Computed values

## Zn₂PbSe₄ (space group I4̄, no. 82)
MACE-MPA-0 (machine-learned potential) results
volume per atom: 27 A^3/atom

## C₇H₈O₂Te (space group P1̄, no. 2), +1.5% uniaxial strain along [010]
r2SCAN+D3(BJ) results
volume per atom: 11 A^3/atom

## Cu6MgGe (space group Cmmm), Cmmm order
DFT (PBEsol) results
volume per atom: 12 A^3/atom

## TiAu₄ (space group I4/m, no. 87), +0.5% uniaxial strain along [100]
EAM (force field) results
volume per atom: 17 A^3/atom

## ZrTiSe2S2 (space group P2/m), +1.5% biaxial strain in the (100) plane
rev-vdW-DF2 results
volume per atom: 23 A^3/atom

## Mn₃ZnC₂ (space group P6₃/mmc, no. 194), spins ferromagnetic
r2SCAN meta-GGA results
remark: doubtful
volume per atom: 10 A^3/atom

## Ca2In3GaB4O14 (space group R3)
r2SCAN meta-GGA results
volume per atom: 15 A^3/atom

## Fe₆Co₂Pt₃Ni (space group Amm2, no. 38), +0.75% biaxial strain in the (100) plane
EAM (force field) results
volume per atom: 12 A^3/atom

## Ti₈AgPdZn₂ (space group I4/mmm, no. 139), -1% uniaxial strain along [001]
DFT (PBEsol) results
volume per atom: 16 A^3/atom

## V₈CrMo (space group C2/m, no. 12)
MACE-MPA-0 (machine-learned potential) results
volume per atom: 13 A^3/atom

## TaRuFeTl (space group F4̄3m, no. 216)
r2SCAN+rVV10 results
volume per atom: 15 A^3/atom

## ordered Mg₀.₄Cd₀.₆S₀.₆Se₀.₄ (space group Imm2, no. 44), -1% uniaxial strain along [001]
r2SCAN meta-GGA results
volume per atom: 26 A^3/atom

## C₃H₃BrN₂O₃ (space group P2₁/m, no. 11), at 4 GPa
PET-OMat-S+D3(BJ) (machine-learned potential) results
volume per atom: 10 A^3/atom

## CsMgIrCl₆ (space group P312, no. 149)
DFT (PBEsol) results
volume per atom: 29 A^3/atom

## MnIn2AlO6 (space group R3)
r2SCAN meta-GGA results
volume per atom: 11 A^3/atom

## D022 VAl₃, -1% biaxial strain in the (110) plane
WC results
volume per atom: 14 A^3/atom

## SbS₂ (space group C2/m, no. 12)
r2SCAN+D3(BJ) results
volume per atom: 25 A^3/atom

## Sc4Pd3Au (space group Pm)
r2SCAN meta-GGA results
volume per atom: 19 A^3/atom

## Cu₅Pd (space group P4/mmm, no. 123)
DFT-LDA results
volume per atom: 12 A^3/atom

## ordered Na₀.₅Li₀.₅VSe₁.₅S₀.₅ (space group C2/m, no. 12), +3% biaxial strain in the (001) plane
HSE06 hybrid DFT results
volume per atom: 18 A^3/atom

## CrAu3 (space group I4/mmm)
mBEEF results
volume per atom: 16 A^3/atom

## ZrPt3Se6Te2 (space group P3m1)
SCAN+rVV10 results
volume per atom: 23 A^3/atom

## ordered HgGeP₀.₅As₁.₅ (space group C2, no. 5)
r2SCAN meta-GGA results
volume per atom: 25 A^3/atom

## ScVSb (space group I4/mmm, no. 139)
HISS+SOC results
volume per atom: 20 A^3/atom

## NiSbSn (space group R3̄m, no. 166)
r2SCAN meta-GGA results
volume per atom: 21 A^3/atom

## HfO2 (space group P42/nmc), -1.6% uniaxial strain along [110]
r2SCAN meta-GGA results
volume per atom: 11 A^3/atom
measured: unstrained HfO2 (P21/c): volume = 11.53 Å³/atom (diffraction)

## PtNi2Si4 (space group R-3m)
GFN1-xTB (tight binding) results
volume per atom: 15 A^3/atom

## MnP-type IrSi (space group Pnma)
OFR2 results
volume per atom: 14 A^3/atom
measured: volume = 13.99 Å³/atom (diffraction)

## Sc₃S₄ (space group Cmmm, no. 65)
PET-MAD-S 1.6 (machine-learned potential) results
volume per atom: 20 A^3/atom

## BeCd₃Se₂Te₂ (space group Pmm2, no. 25)
r2SCAN meta-GGA results
volume per atom: 29 A^3/atom

## AgInSiSe4 (space group I-4)
DFT (PBEsol) results
volume per atom: 25 A^3/atom

## BaIr (space group R-3m)
OFR2 results
volume per atom: 36 A^3/atom